[DFT (PBE)] Cs2HgS in No. 225: volume = 39.4 Å³/atom
[DFT (PBE)] orthorhombic yttrium orthoferrite: volume = 11.4 Å³/atom; vs experiment: volume = 11.19 Å³/atom (diffraction)
[DFT (PBE)] RhTe6Br3 in No. 167, spin-restricted: volume = 39.9 Å³/atom
[r2SCAN+rVV10] ScRhSe in No. 216: volume = 18.3 Å³/atom